First-principles data

formula & symmetry & system & method & remark & result & measured \\
\hline
Nb$_{3}$HfO$_{8}$ & Immm & nitrogen atom occupying an oxygen lattice site (site 3 of 5), sublattice concentration 1/16 & AM05 & - & DOS within ~0.4 eV of E$_{F}$ 0.229 states/eV per atom & - \\
(110)-oriented CoNiSi$_{2}$ surface & Pmm2 & 8.7 Å thick & PET-OMat-S (machine-learned potential) & - & specific surface energy 1.16 J m⁻² & - \\
ordered In$_{0.5}$Al$_{0.5}$As$_{0.5}$Sb$_{0.5}$ & R3m & selenium atom occupying an arsenic lattice site, Se doping level: 25% & DFT (PBE) & - & lattice constant a 3.931 angstrom; c-axis lattice parameter 21.62 angstrom; average distance from the dopant site to its 6 nearest neighbors 2.851 angstrom; relative change in volume per atom 0.952 % & - \\
HfZrSi2O8 & Cm & V substituting for Si (site 2 of 2), 25% V & DFT (r2SCAN) & - & net spin magnetic moment per cell 1 μ_B; maximum local spin moment 0.707 μ_B & - \\
ordered Hf$_{0.5}$Zr$_{0.5}$Se$_{0.5}$S$_{2.5}$ & Pm & - & PBE+D3(BJ) & - & E$_{f}$ -1.34 eV per atom & - \\
In$_{5}$Ga$_{2}$Sb$_{7}$ & R3m & tellurium atom occupying an antimony lattice site (site 6 of 7), Te doping level: 14.3% & DFT (PBEsol) & - & lattice constant a 4.560 angstrom; c-axis lattice parameter 78.73 angstrom; average distance from the dopant site to its 4 nearest neighbors 2.913 angstrom; relative change in volume per atom 2.533 % & - \\
ordered InTe$_{0.5}$Se$_{0.5}$ & P6$_{3}$mc & - & DFT-LDA & without LO-TO splitting & highest Γ-point phonon frequency 217 cm^-1 & - \\
(010)-oriented ordered Ga$_{0.75}$Al$_{0.25}$As surface & Cm & 4.1 Å thick & MACE-MPA-0 (machine-learned potential) & - & specific surface energy 0.56 J m⁻² & - \\
orthorhombic RuB$_{2}$ & - & - & DFT (r2SCAN) & - & average volume per atom 9.0 A^3/atom & volume 8.97 Å³/atom (diffraction) \\
MnFe$_{6}$ & C2/m & - & PET-OMat-S (machine-learned potential) & - & arithmetic mean of the Voigt and Reuss shear moduli 81.66 GPa; polycrystalline Young's modulus (Hill) 207.5 GPa; ν$_{H}$ 0.270; aggregate compressional wave velocity V$_{P}$ 5.631 km s⁻¹; transverse wave speed c$_{T}$ in a polycrystalline solid 3.159 km s⁻¹; Debye temperature Θ$_{D}$ from the average sound velocity 466.3 K & - \\
(10$\bar{1}$0)-oriented Ti$_{2}$CrN$_{3}$ surface & P$\bar{3}$m1 & 5.1 Å thick & DFT (PBEsol) & doubtful: the result may have an error that comes from the set-up or the analysis & maximum local spin moment 0.720 μ_B & - \\
ordered Hf$_{0.5}$Ti$_{0.5}$S$_{2}$ & Pc & - & PW91 & - & calculated bandgap 0.57 eV & - \\
In3AlGa2P3As3 & P31m & (10-10) surface, 12.3 Å film & PBE+D3(BJ) & - & specific surface energy 0.57 J m⁻² & - \\
HfZrTiSe6 & Cm & sheet, 1 layer & DFT-LDA & doubtful & workfunction 5.54 eV & - \\
NaBiSSe & R3m & - & PET-MAD-S 1.6 (machine-learned potential) & - & arithmetic mean of the Voigt and Reuss shear moduli 24.45 GPa; polycrystalline Young's modulus (Hill) 60.72 GPa; C$_{11}$ 79.81 GPa; C$_{12}$ 23.87 GPa; C$_{13}$ 23.25 GPa; C$_{33}$ 56.59 GPa & - \\
NbMoReS$_{6}$ & Cm & - & PBE+D3(BJ) & - & conduction-band effective mass 0.95 mₑ & - \\